Compound	Symmetry	Theory	Remark	Result	experimental value
lanthanum aluminum niobium oxide LaAlNb2O8	Cm	MACE-MPA-0 (machine-learned potential)	doubtful: it relaxed to a cell whose proportions differ from the given one's by over 8%	shear modulus (Hill average) 28.46 GPa; Young's modulus (Hill average) 79.46 GPa; Poisson's ratio (Hill average) 0.396; longitudinal speed of sound in a polycrystal 6.089 km/s; transverse speed of sound in a polycrystal 2.528 km/s; elastic Debye temperature 346.0 K	-
rubidium vanadium nickel oxide RbVNiO6	Imma	PET-OMat-S (machine-learned potential)	-	shear modulus (Hill average) 46.15 GPa; Young's modulus (Hill average) 114.8 GPa; Poisson's ratio (Hill average) 0.243; longitudinal speed of sound in a polycrystal 5.799 km/s; transverse speed of sound in a polycrystal 3.378 km/s; elastic Debye temperature 471.1 K	-
AlB2N3	P3m1	rVV10	-	shear modulus (Hill average) 63.57 GPa; Young's modulus (Hill average) 158.3 GPa; elastic constant C11 558.4 GPa; elastic constant C12 118.3 GPa; elastic constant C13 9.35 GPa; elastic constant C33 51.46 GPa	-
omeiite (OsAs2)	Pnnm	RPBE	-	shear modulus (Hill average) 112.0 GPa; Young's modulus (Hill average) 268.6 GPa; Poisson's ratio (Hill average) 0.199; longitudinal speed of sound in a polycrystal 5.359 km/s; transverse speed of sound in a polycrystal 3.285 km/s	-
Tl4C3	R-3m	PET-OMat-S (machine-learned potential)	-	shear modulus (Hill average) 28.13 GPa; Young's modulus (Hill average) 73.42 GPa; elastic constant C11 123.5 GPa; elastic constant C12 55.80 GPa; elastic constant C13 32.91 GPa; elastic constant C33 88.93 GPa	-
trigonal Te	-	PET-OMat-S+D3(BJ) (machine-learned potential)	-	shear modulus (Hill average) 12.42 GPa; Young's modulus (Hill average) 33.20 GPa; elastic constant C11 44.69 GPa; elastic constant C12 20.60 GPa; elastic constant C13 37.97 GPa; elastic constant C33 54.25 GPa	shear modulus 16 GPa (trigonal), Young's modulus 42 GPa (hexagonal), C11 32.7 GPa (trigonal, single crystal, constant electric field), C12 9 GPa (single crystal, 293 K, ultrasonic), C13 25 GPa (trigonal, adiabatic), C33 70.8 GPa (single crystal)
vanadium tungsten oxide VWO5	Pmn21	CHGNet 0.3.0 (machine-learned potential)	-	shear modulus (Hill average) 33.26 GPa; Young's modulus (Hill average) 91.03 GPa; Poisson's ratio (Hill average) 0.368; longitudinal speed of sound in a polycrystal 5.361 km/s; transverse speed of sound in a polycrystal 2.447 km/s; elastic Debye temperature 345.4 K	-
ordered HgS0.4Se0.4Te0.2	Imm2	Stillinger-Weber (force field)	-	shear modulus (Hill average) 19.06 GPa; Young's modulus (Hill average) 51.25 GPa; Poisson's ratio (Hill average) 0.344; longitudinal speed of sound in a polycrystal 3.156 km/s; transverse speed of sound in a polycrystal 1.537 km/s; elastic Debye temperature 169.6 K	-
Ni2CuSn intermetallic	Amm2	PET-OMat-S (machine-learned potential)	-	shear modulus (Hill average) 51.48 GPa; Young's modulus (Hill average) 138.4 GPa; Poisson's ratio (Hill average) 0.344; longitudinal speed of sound in a polycrystal 4.818 km/s; transverse speed of sound in a polycrystal 2.348 km/s; elastic Debye temperature 331.3 K	-
Cu	Fm-3m	CHGNet 0.3.0 (machine-learned potential)	-	shear modulus (Hill average) 31.10 GPa; Young's modulus (Hill average) 87.97 GPa; elastic constant C11 188.8 GPa; elastic constant C12 161.9 GPa; elastic constant C44 53.96 GPa; Poisson's ratio (Hill average) 0.414	shear modulus 44 GPa (approximate), Young's modulus 117 GPa (bulk material), C11 168.3 GPa (single crystal, 298 K), C12 121 GPa (fcc, single crystal, 298 K), C44 75.39 GPa (single crystal, 300 K), Poisson's ratio 0.34 (fcc, 293 K)
tin antimonide Sn3Sb	Pmmm	PET-OMat-S (machine-learned potential)	doubtful	shear modulus (Hill average) 16.25 GPa; Young's modulus (Hill average) 43.00 GPa; Poisson's ratio (Hill average) 0.323; longitudinal speed of sound in a polycrystal 3.040 km/s; transverse speed of sound in a polycrystal 1.554 km/s; elastic Debye temperature 167.8 K	-
Zn3SeTe2	P3m1	PET-OMAD-S+D3(BJ) (machine-learned potential)	-	shear modulus (Hill average) 25.07 GPa; Young's modulus (Hill average) 65.75 GPa; elastic constant C11 93.81 GPa; elastic constant C12 46.35 GPa; elastic constant C13 31.49 GPa; elastic constant C33 116.7 GPa	-
Ti2Nb3CN4	Immm	PET-OMAD-S (machine-learned potential)	-	shear modulus (Hill average) 145.8 GPa; Young's modulus (Hill average) 372.5 GPa; Poisson's ratio (Hill average) 0.278; longitudinal speed of sound in a polycrystal 8.090 km/s; transverse speed of sound in a polycrystal 4.489 km/s; elastic Debye temperature 687.4 K	-
tantalum molybdenum oxide TaMoO4	I41md	PET-OMat-S (machine-learned potential)	doubtful: it relaxed to a cell whose proportions differ from the given one's by over 8%	shear modulus (Hill average) 84.03 GPa; Young's modulus (Hill average) 221.5 GPa; elastic constant C11 427.3 GPa; elastic constant C12 24.22 GPa; elastic constant C13 140.5 GPa; elastic constant C33 363.2 GPa	-
ordered Hg0.5Cd0.5Te	R3m	PBEsol	-	shear modulus (Hill average) 14.05 GPa; Young's modulus (Hill average) 37.88 GPa; elastic constant C11 64.84 GPa; elastic constant C12 32.44 GPa; elastic constant C13 28.08 GPa; elastic constant C33 67.94 GPa	-
Fe2CoPt2Ni3	Pmm2	PET-OMat-S (machine-learned potential)	-	shear modulus (Hill average) 93.18 GPa; Young's modulus (Hill average) 225.7 GPa	-